Computed values

When Sb substituting for Bi (3-fold site) in Bi2AsS2 in C2/m (5% Sb) is calculated with AM05, the calculated widest gap near the Fermi level is 0.245 eV and the calculated gap between filled and empty levels is 0.245 eV. When LiTl2SbCl6 in C2/m is calculated with HSE06+SOC, the calculated widest gap near the Fermi level is 3.563 eV and the calculated gap between filled and empty levels is 3.563 eV. When vanadium at the Si position (site 1 of 2) in B<sub>3</sub>Si in Imma, no. 74 (substitution level 1/8) is calculated with HSE06 hybrid DFT, the calculated widest gap near the Fermi level is 1.664 eV, the calculated gap between filled and empty levels is 1.664 eV, the net spin moment of the cell is 1 μB and the largest spin moment on one atom is 0.914 μB. As measured, undoped B3Si (Imma) has a band gap of 2.0 eV (diffuse reflectance). We ran HISS on the neutral O self-interstitial in La<sub>3</sub>SbO<sub>7</sub> in Cmcm, no. 63 (simulation box of 44 atoms) and found that its calculated widest gap near the Fermi level is 5.466 eV and its calculated gap between filled and empty levels is 5.466 eV.